Computed values

HSE06 gives Cr4Zn2CS [P-3m1, no. 164] (remark: not the ground state; doubtful: the cell isn't fully relaxed) a net magnetization of 1.64 Bohr magnetons per atom.
HSE06 predicts that MnCo2Tl3 [P4/mmm, no. 123] has a net magnetization of 1.45 Bohr magnetons per atom.
PBEsol predicts that ScMnBr5 [C2/c, no. 15] has a net magnetization of 0.71 Bohr magnetons per atom.
Experimentally, FeB (Pnma) has a net moment of 0.55 μB/atom (from magnetic isotherms, on a polycrystal). MS1 gives FeB [Pnma] (spins parallel) a net magnetization of 0.61 Bohr magnetons per atom.
HISS gives Co5CuIn6 [Cmmm, no. 65] a net magnetization of 0.65 Bohr magnetons per atom.
BEEF-vdW predicts that BaRhBiO6 [P-31c, no. 163] has a net magnetization of 0.22 Bohr magnetons per atom.
EV93 predicts that CaFeIrGe2 [F222, no. 22] (F222 configuration) has a net magnetization of 0.41 Bohr magnetons per atom.
rev-vdW-DF2 predicts that PdCrSe4 [P2/m, no. 10] (ferromagnetic) has a net magnetization of 0.41 Bohr magnetons per atom.
HSE06 predicts that YCr2AlO6 [R3] (R3 order with 62% unlike pairs) (remark: not the ground state) has a net magnetization of 0.60 Bohr magnetons per atom.
HSE06 predicts that GdYO4 [Cm, no. 8] (at the lattice parameters of LuYO4) has a net magnetization of 1.17 Bohr magnetons per atom.
r2SCAN+rVV10 predicts that FeCo3Ni [P21/m] (on the lattice of FeCo3Pt) has a net magnetization of 1.88 Bohr magnetons per atom.
HSE06 gives Mn2Ag5Ga [Pbam, no. 55] (remark: not the ground state) a net magnetization of 1.13 Bohr magnetons per atom.
HISS predicts that Zn2MnPN4 [Amm2, no. 38] has a net magnetization of 0.00 Bohr magnetons per atom.
LDA gives Y2CoNi4Si3 [P-4m2, no. 115] (pressurized to 6 GPa) a net magnetization of 0.16 Bohr magnetons per atom.
r²SCAN gives NbCo4Al3 [I4/mmm, no. 139] ((001) biaxial strain, ε = +2%) a net magnetization of 0.29 Bohr magnetons per atom.
HSE03 gives Fe5Ni6Al [Immm, no. 71] a net magnetization of 1.57 Bohr magnetons per atom.
r²SCAN predicts that Cr3NbHf2N6 [P3m1] (at 7.5 GPa) has a net magnetization of 0.61 Bohr magnetons per atom.
BEEF-vdW gives MnFe11Co4Pd2Ni2 [I4mm, no. 107] a net magnetization of 1.99 Bohr magnetons per atom.
MS-B86bl predicts that Fe4CoAl2 [R-3m, no. 166] (pressurized to 2 GPa) has a net magnetization of 1.23 Bohr magnetons per atom.
r²SCAN predicts that FeCoPd6 [P4/mmm, no. 123] (pressurized to 2.5 GPa) has a net magnetization of 0.95 Bohr magnetons per atom.
BEEF-vdW predicts that MgCoAu2B [P4/mmm, no. 123] has a net magnetization of 0.22 Bohr magnetons per atom.
WC predicts that cubic nickel oxide (remark: not the ground state) has a net magnetization of 0.79 Bohr magnetons per atom.
HSE06 gives FeCo3Ge [Cmcm] a net magnetization of 1.60 Bohr magnetons per atom.
PBEsol predicts that Ru2Ir3Co [Amm2, no. 38] (+1% [100] uniaxial strain) has a net magnetization of 0.15 Bohr magnetons per atom.
LDA+U predicts that Cs2LiCrBr6 [P-3m1] (spins up-up-down) has a net magnetization of 0.10 Bohr magnetons per atom.
HSE06 predicts that KFeO3 [Pm-3m] has a net magnetization of 0.93 Bohr magnetons per atom.
PBEsol gives ZrCo5NiGe6 [Cmm2, no. 35] ((010)-plane biaxial strain: +2%, cell clamped out of plane) a net magnetization of 0.02 Bohr magnetons per atom.
MS1 predicts that Fe3Cu2Co2 [C2/m] (on the lattice of Ru3Cu2Co2) has a net magnetization of 1.73 Bohr magnetons per atom.
SCAN+rVV10 gives titanium (Ti) [Pm-3n, no. 223] a net magnetization of 0.86 Bohr magnetons per atom.
PBEsol+SOC predicts that BaSrLaRuO6 [F-43m, no. 216] (remark: not the ground state) has a net magnetization of 0.29 Bohr magnetons per atom.
r²SCAN predicts that FeCo10Ni [Pmm2, no. 25] (pressurized to 20 GPa) has a net magnetization of 1.65 Bohr magnetons per atom.
PBEsol+SOC predicts that MnIr3Al2 [P-3m1, no. 164] (pressurized to 10 GPa) has a net magnetization of 0.66 Bohr magnetons per atom.